[Eliashberg theory (on r2SCAN's linear response, with PBEsol's spin-orbit correction)] yttrium thorium nitride YThN2 in #123: λep⟨(ħω)²⟩ in r²SCAN, including any correction for spin–orbit coupling = 476 meV², α²F-weighted log-average phonon energy from r2SCAN, including any correction for SOC = 30.6 meV
[r2SCAN+U] calcium vanadium oxide Ca2VO3 in #12, temperature: 300: Γ_4ph/Γ_total of heat-carrying phonons at room temperature (r2SCAN+U, BTE) = 4.7 %, r2SCAN+U BTE phonon MFP at 50% thermal conductivity accumulation at room temperature = 87.1 nm
[r2SCAN+U+rVV10] lithium molybdenum bromide Li2MoBr6 in #148: maximum local magnetic moment = 1.65 μ_B, magnetisation μ0M = 0.10 T, ferromagnetic stabilization energy relative to the lowest competing magnetic order = 3 meV per magnetic atom
[r2SCAN] Tb3Co2Zn3 in Cmcm: density = 8.49 g/cm^3, energy relative to competing phases = 88 meV/atom, electronic DOS g(EF) = 0.64 per eV per atom
[r2SCAN] Ag4SO4Te in #198: theoretical direct band gap = 1.34 eV
[r2SCAN] ZnCu2GeTeS3 in #1, (112) surface (remark: may be polar): surface formation energy = 0.5 J/m2
[r2SCAN] aluminum vanadium oxide AlV3O9 in #15, (100) surface: surface formation energy = 0.7 J/m2
[r2SCAN+rVV10] thorium cobalt antimonide Th5CoSb3 in #193: B0 = 87 GPa
[r2SCAN+U] CrTiSbO6 in P42nm: B0 = 224 GPa
[r2SCAN, harmonic] YNiIn intermetallic in #189: RMS displacement of Ni along one axis at 298 K (r2SCAN) = 0.098 Å
[r2SCAN] Ta5Mn3 in P4/mmm, (103) surface, no spin: vacuum work function = 4.5 eV
[DD-r2SCANH with spin-orbit coupling] Tl4SiS4 in #9: theoretical electronic band gap = 2.5 eV; vs measured: Tl4SiS4 (phase not stated): band gap 2.2 eV
[r2SCAN] zinc sulphate (ZnSO4) in #62: net spin moment = 0.0 μB per atom
[phonons alone in r2SCAN, at 300 K] Ti2SiN in P63/mmc: electron λ_mfp (300 K, r2SCAN, any SOC correction applied) = 10.4 nm, resistivity due to electron-phonon scattering at room temperature = 13.00 micro-ohm cm
[HSE06] calcium hafnium nitride CaHf4N6 in #63: theoretical direct band gap = 1.60 eV, theoretical SOC-corrected band gap = 1.60 eV, density = 9.99 g/cm^3, energy relative to competing phases = -3 meV/atom
[r2SCAN] sodium niobium sulfide NaNbS2 in #194: volume = 18 Å3/atom; vs measured: volume 17.81 Å³/atom (diffraction)
[r2SCAN] Ti2Ge3Si in Pmma: B0 = 120 GPa
[r2SCAN+rVV10] holmium rhodium silicide HoRh3Si7 in #167, (0001) surface: surface formation energy = 1.9 J/m2
[r2SCAN] lithium strontium zinc silicide Li2SrZn2Si2 in #166, (10-11) surface: vacuum work function = 2.8 eV
[a fit to the RPA's screening (on r2SCAN's bands)] barium lanthanum niobium oxide Ba2LaNbO6 in #12: reciprocal screening length = 1.38 Å⁻¹
[r2SCAN] In3GaN4 in Cm: modulus of elasticity in shear = 65 GPa, E-modulus = 171 GPa
[r2SCAN] Bi2Al4O9 in Pbam: density = 6.21 g/cm^3, energy relative to competing phases = -27 meV/atom, E_coh = 5.63 eV/atom; vs measured: density 6220 kg/m³
[r2SCAN+rVV10 with independent particles and HSE06's gap, where absorption reaches 1 per μm] AlInSeS2 in #36 (remark: by direct transitions alone, 0.24 eV above the indirect gap): threshold energy hν for an absorption coefficient of 1 per micron = 2.78 eV
[HSE06] RbCuTe3 in P-1: E_form = -0.4 eV/atom